{"compound": "InSbSe3", "space_group": "R3m", "system": "+1.5% biaxial strain in the (0001) plane, other dimensions held", "experiment": "unstrained InSbSe3 (Pnma): band gap = 0.92 eV (optical measurement)", "method": "HSEsol", "calculated smallest direct gap [eV]": 0.933}
{"compound": "MnO4Ru", "space_group": "Pmmm", "method": "SevenNet-l3i5 (machine-learned potential)", "remark": "without LO-TO splitting", "top zone-centre optical mode [cm^-1]": 633}
{"compound": "Ni2CuAl3", "space_group": "Pm", "system": "+1.5% biaxial strain in the (100) plane", "method": "MACE-MPA-0 (machine-learned potential)", "volume per atom [A^3/atom]": 13.1}
{"compound": "CuO3Ta", "space_group": "Cmcm", "method": "PBEsol", "ΔE_f [eV atom⁻¹]": -1.96}
{"compound": "orthorhombic BaCl2", "space_group": "Pnma", "system": "+0.75% biaxial strain in the (100) plane", "experiment": "BaCl2 (Pnma): a = 7.878, b = 4.731, c = 9.415 Å (diffraction, on the paper's own axes); unstrained BaCl2 (Pnma): density = 3.856 g/cm³ (listed as specific gravity)", "method": "PBEsol", "unit-cell parameter a [Å]": 7.724, "b [Å]": 4.721, "unit-cell parameter c [Å]": 9.430, "volumetric mass density [g/cc]": 4.022, "average nearest-neighbour interatomic distance [Å]": 3.101, "minimum first-shell coordination distance d_min of Ba [Å]": 3.058}
{"compound": "AsGa2P", "space_group": "Pm", "system": "ordered, space group Pm, 56% unlike pairs", "method": "r²SCAN+D3(BJ)", "remark": "doubtful: it includes the strain energy of another functional's geometry", "ΔE_f [eV atom⁻¹]": -0.47}
{"compound": "Hf2Ti2CN3", "space_group": "Pmm2", "system": "+1.8% shear strain between [010] and [001]", "method": "WC", "near-Fermi-level density of states (DOS, window half-width ≈ 0.2 eV) [states/eV per atom]": 0.362}
{"compound": "skippenite (Bi2Se2Te)", "space_group": "R-3m", "system": "-0.8% uniaxial deformation along [11-20]", "experiment": "unstrained Bi2Se2Te (R-3m): volume = 29.43 Å³/atom (diffraction)", "method": "LDA", "volume per atom [A^3/atom]": 29.0}
{"compound": "C5HfMo2Ta2", "space_group": "C2/m", "system": "shear strain of +3% between the [100] and [010] directions", "method": "PBE", "calculated band gap [eV]": 0.00}
{"compound": "V2SeTe", "space_group": "C2/m", "method": "MACE-MPA-0 (machine-learned potential)", "shear modulus (VRH average) [GPa]": 29.09, "Hill-averaged Young's modulus [GPa]": 75.83}
{"compound": "Si2Sn", "space_group": "I4/mmm", "system": "-0.75% (110) biaxial strain", "method": "PBEsol", "near-Fermi-level density of states (DOS, window half-width ≈ 0.2 eV) [states/eV per atom]": 0.455, "mean Fermi velocity ⟨v_F⟩ [10⁵ m/s]": 12.70, "mean in-plane stress σ_∥ (positive = tensile) [GPa]": -1.274}
{"compound": "AlAsIn2N2", "space_group": "Pm", "system": "-0.8% (010) biaxial strain", "method": "MACE-MPA-0 (machine-learned potential)", "volume per atom [A^3/atom]": 17.2}
{"compound": "NbSiC2", "space_group": "P3m1", "method": "PBEsol", "ΔE_f [eV atom⁻¹]": 0.05}
{"compound": "LaNaO6Sn2", "space_group": "Fm-3m", "system": "P = 7.5 GPa", "method": "LDA", "remark": "doubtful", "directionally averaged hole effective mass (harmonic mean) [m_0]": 1.118}
{"compound": "Pt3Ti", "space_group": "Pm-3m", "system": "at the lattice parameters of TiCo3", "method": "r²SCAN", "remark": "doubtful", "near-Fermi-level density of states (DOS, window half-width ≈ 0.2 eV) [states/eV per atom]": 0.336}
{"compound": "BaCaTi2O6", "space_group": "Amm2", "method": "RPBE", "volume per atom [A^3/atom]": 13.2}